Computed values

Within r2SCAN, tetragonal Ba3 In2 O6 in I4/mmm (+2% biaxial strain in the (110) plane, other dimensions held) is found to have a static dielectric constant ε0 of 27.7.
Experiment gives unstrained BaWO4 (I41/a) a highest zone-centre phonon of 925 cm⁻¹ (spontaneous Raman). Within PBEsol, tetragonal barium tungstate (+3% biaxial strain in the (001) plane) (remark: without LO-TO splitting) is found to have an ω_max(Γ) of 911 cm^-1.
orthorhombic B3 N1 P2 in Cmcm was studied in vdW-DF3-opt1, where its cell volume per atom equals 13.2 Å3/atom.
trigonal Al2 As3 Ga1 in P3m1 (+2.4% biaxial strain in the (11-20) plane) was studied in PBEsol, where its softest optical mode frequency at q = 0 (negative if unstable) equals 59.52 cm^-1, its lattice thermal conductivity at 300 K, averaged over x, y and z equals 31.65 W/(m·K), its κph(300 K) perpendicular to the c axis equals 35.62 W/(m·K), its lattice thermal conductivity κL along c at 300 K equals 23.71 W/(m·K) and its orientation-averaged phonon thermal conductivity at 300 K for isotopically pure material equals 31.95 W/(m·K).